intermetallic Sr19CuIn12 (space group Pm) by r2SCAN → computed band gap 0.00 eV
La4SnO4Cl2 (space group I4/mmm) by r²SCAN+rVV10 → computed band gap 0.19 eV
CuAu-ordered CuAlSe2 by HSE06 → computed band gap 1.95 eV [experiment: CuAlSe2 (I-42d): band gap = 2.67 eV (direct)]
Ga3 I1 O8 (space group P2) by G0W0 with spin-orbit coupling → computed band gap 2.56 eV
intermetallic ZrNiSn (space group P-62m) by r2SCAN → computed band gap 0.00 eV [experiment: ZrNiSn (half-Heusler, F-43m): band gap = 0.5 eV (single crystal, angle-resolved photoemission spectroscopy)]
Ge1 Sn1 Te2 (space group P21/c) by HSE06 → computed band gap 0.55 eV
Fe1 N4 Si2 Zn1 (space group P21) by HSE06 → computed band gap 3.72 eV
Bi6Cu5O12 (space group P-1) by r²SCAN+U+rVV10 → computed band gap 1.56 eV
La4 O13 Si4 (space group P-1), start: HSE06 by G0W0@HSE06 with spin-orbit coupling → computed band gap 6.99 eV
strontium sulfide SrS2 (space group Pa-3) by HSE06 → computed band gap 3.61 eV [experiment: SrS2 (C2/c): band gap = 2.47 eV (nanostructure, diffuse reflectance)]
strontium calcium cadmium sulfide SrCa2CdS4 (space group Cmmm) by HSE06 → computed band gap 3.44 eV
calcium tin fluoride CaSn3F12 (space group P21) by HSE06 → computed band gap 4.88 eV